AgCNO (Cmcm): theory against experiment

Band gap. Calculations give 1.73 eV with DFT (LDA), 4.02 eV with PBE0, 3.61 eV with GW (G0W0@r2SCAN), 2.18 eV with EV93, 3.49 eV with GW (G0W0@PBE), 2.68 eV with TASK, 2.34 eV with r2SCAN+D4, 1.87 eV with PBEsol+D3(BJ), 3.79 eV with HISS, 2.21 eV with DFT (r2SCAN), 3.20 eV with hybrid DFT (HSE06), 3.59 eV with HSE06+D3, 11.14 eV with Hartree-Fock and 1.84 eV with vdW-DF-cx. Measurements give 4.0 eV (optical gap, optical).

Density. Calculations give 4.1 g/cm³ with optB86b-vdW, 3.91 g/cm³ with HSE06+D3, 4.35 g/cm³ with r2SCAN+rVV10, 4.21 g/cm³ with r2SCAN+D4, 3.88 g/cm³ with rev-vdW-DF2 and 4.243 g/cm³ with r2SCAN+D3(BJ). In the lab it is 4.107 g/cm³ (orthorhombic, single crystal, X-ray density, X-ray diffraction).